Formula	Symmetry	System	experiment	Theory	Remark	Result
Ni$_4$La$_2$P$_3$	I$\bar{4}$m2	neutral vacant P site (VP) (6-fold site), 36-atom cell	-	DFT (PBEsol)	-	DOS within ~0.4 eV of E$_F$ 0.485 states/eV per atom
MoWZr$_2$S$_8$	Pmm2	-	-	DFT-LDA	-	DOS within ~0.4 eV of E$_F$ 0.585 states/eV per atom
MoW$_7$N$_8$	P2	neutral vacant W site (VW) (site 4 of 4), 32-atom cell	-	r2SCAN+SOC	-	DOS within ~0.4 eV of E$_F$ 0.439 states/eV per atom
CoCsCl$_3$	P6$_3$/mmc	-	ordered moment 3.11 μB (single crystal, for Co, neutron diffraction)	DFT (PBEsol)	-	DOS within ~0.4 eV of E$_F$ 0.671 states/eV per atom; electron spin polarization in an energy window around E$_F$ -80.82 %; largest single-site spin moment (m$_{max}$) 2.433 Bohr magnetons
Mo$_5$Nb$_3$CN$_7$	Pm	neutral Nb on the Mo site (NbMo) (site 2 of 5), 32-atom cell	-	rev-vdW-DF2	-	DOS within ~0.4 eV of E$_F$ 0.299 states/eV per atom
alpha-Ti$_3$C$_2$Si	-	Al substitutional on Ti (AlTi) (6-fold site), 1 in 24	-	r2SCAN+D3(BJ)-ATM	-	DOS within ~0.4 eV of E$_F$ 0.290 states/eV per atom
Ca3Cu4Ga4	I-43m	-	-	DFT (PBEsol)	-	DOS within ~0.4 eV of E$_F$ 0.450 states/eV per atom
Cd4FeOSe4	I-4	neutral H interstitial, 30-atom cell	-	r2SCAN meta-GGA	doubtful	DOS within ~0.4 eV of E$_F$ 0.192 states/eV per atom
TiNb2Si2	P4/mbm	-	-	optB88-vdW	-	DOS within ~0.4 eV of E$_F$ 0.396 states/eV per atom
PuAl3	R-3m	In substituting for Al (site 1 of 2), 3.7% In	-	r2SCAN meta-GGA	not the ground state	DOS within ~0.4 eV of E$_F$ 0.790 states/eV per atom; electron spin polarization in an energy window around E$_F$ 49.92 %; total spin moment m$_s$ of the cell 48.09 Bohr magnetons; largest single-site spin moment (m$_{max}$) 4.831 Bohr magnetons
Ga$_4$YbMg	P$\bar{6}$m2	Sr substitutional on Yb (SrYb), 1 in 6	-	r2SCAN+SOC	doubtful	DOS within ~0.4 eV of E$_F$ 1.193 states/eV per atom
AuPd$_3$La$_2$As$_4$	P$\bar{4}$m2	-	-	AM05	-	DOS within ~0.4 eV of E$_F$ 0.370 states/eV per atom
Ni$_9$Co$_3$Fe$_4$	P$\bar{4}$m2	Pd substitutional on Ni (PdNi) (site 3 of 5), 11.1% Pd	-	PBEsol+SOC	-	DOS within ~0.4 eV of E$_F$ 0.847 states/eV per atom; total spin moment m$_s$ of the cell 21.28 Bohr magnetons; largest single-site spin moment (m$_{max}$) 2.918 Bohr magnetons; magnitude of the largest atomic orbital magnetic moment 0.072 Bohr magnetons
Al$_3$Ru$_2$	I4/mmm	Ni substitutional on Al (NiAl) (next to 9 Al and 5 Ru), 1 in 27	-	r2SCAN meta-GGA	-	DOS within ~0.4 eV of E$_F$ 0.404 states/eV per atom
Ga$_4$Pd$_4$Y$_3$	Immm	-	-	r2SCAN meta-GGA	-	DOS within ~0.4 eV of E$_F$ 0.526 states/eV per atom
CdSn4Te5	I4/m	-	-	revTPSS	doubtful	DOS within ~0.4 eV of E$_F$ 0.158 states/eV per atom
ZrPd3	Pm-3m	-	-	DFT (PBEsol)	doubtful: the average over energy may be far from the value at the Fermi level itself, and can even change the other way	DOS within ~0.4 eV of E$_F$ 0.657 states/eV per atom
Co$_5$TaTi$_6$	Immm	neutral vacant Co site (VCo) (site 1 of 3), 24-atom cell	-	r2SCAN meta-GGA	-	DOS within ~0.4 eV of E$_F$ 0.741 states/eV per atom; electron spin polarization in an energy window around E$_F$ 19.85 %; total spin moment m$_s$ of the cell 3.755 Bohr magnetons; largest single-site spin moment (m$_{max}$) 1.148 Bohr magnetons
Sb$_3$AsTe$_3$	C2/m	-	-	HSE12s	-	DOS within ~0.4 eV of E$_F$ 0.115 states/eV per atom
IrFe$_6$V	P4/mmm	-	-	r2SCAN meta-GGA	doubtful	DOS within ~0.4 eV of E$_F$ 0.461 states/eV per atom; electron spin polarization in an energy window around E$_F$ -8.32 %; largest single-site spin moment (m$_{max}$) 2.854 Bohr magnetons
Nb$_2$Ba$_3$NaO$_9$	P$\bar{3}$m1	-	-	DFT (PBEsol)	-	DOS within ~0.4 eV of E$_F$ 0.681 states/eV per atom
Y8As4PSe3	R-3m	neutral Se vacancy, 32-atom cell	-	DFT (PBEsol)	-	DOS within ~0.4 eV of E$_F$ 0.312 states/eV per atom
Ti$_3$HfC$_2$Si$_2$	Pm	neutral vacant Si site (VSi) (10-fold site), 32-atom cell	-	r2SCAN meta-GGA	-	DOS within ~0.4 eV of E$_F$ 0.430 states/eV per atom
CoNi3Al2	P4mm	Ga substituting for Al (next to 4 Co and 4 Ni), 1 in 8	-	DFT (PBEsol)	-	DOS within ~0.4 eV of E$_F$ 1.062 states/eV per atom; electron spin polarization in an energy window around E$_F$ -22.51 %; largest single-site spin moment (m$_{max}$) 0.639 Bohr magnetons
Pt$_5$Se$_6$Te$_4$	P$\bar{1}$	As substitutional on Se (AsSe) (site 2 of 3), 1 in 12	-	r2SCAN+rVV10	-	DOS within ~0.4 eV of E$_F$ 0.289 states/eV per atom
HfSc$_2$S$_4$	Cmmm	-	-	vdW-DF-C09	-	DOS within ~0.4 eV of E$_F$ 0.428 states/eV per atom
MoWSiGe$_3$	Cm	neutral vacant W site (VW), 36-atom cell	-	HSE06 hybrid DFT	-	DOS within ~0.4 eV of E$_F$ 0.116 states/eV per atom
SnHfS$_3$Te	Cm	neutral vacant S site (VS) (site 6 of 6), 24-atom cell	-	HSE06+D3(BJ)	-	DOS within ~0.4 eV of E$_F$ 0.222 states/eV per atom
Ba2ScPbO6	Fm-3m	neutral Sc-on-Ba antisite, 30-atom cell	-	r2SCAN meta-GGA	-	DOS within ~0.4 eV of E$_F$ 0.704 states/eV per atom
L12 TaCo3	Pm-3m	Mn substituting for Ta, 1 in 8	-	r2SCAN meta-GGA	-	DOS within ~0.4 eV of E$_F$ 0.710 states/eV per atom; electron spin polarization in an energy window around E$_F$ -74.83 %; total spin moment m$_s$ of the cell 21.94 Bohr magnetons; largest single-site spin moment (m$_{max}$) 3.555 Bohr magnetons
Y2AgGe2	P4/mbm	neutral N interstitial, 30-atom cell	-	DFT-LDA	-	DOS within ~0.4 eV of E$_F$ 0.401 states/eV per atom
Fe$_{15}$Si	Pm$\bar{3}$m	neutral vacant Fe site (VFe) (site 2 of 4), 32-atom cell	-	r2SCAN meta-GGA	-	DOS within ~0.4 eV of E$_F$ 0.616 states/eV per atom; electron spin polarization in an energy window around E$_F$ -47.34 %; total spin moment m$_s$ of the cell 75.92 Bohr magnetons; largest single-site spin moment (m$_{max}$) 2.935 Bohr magnetons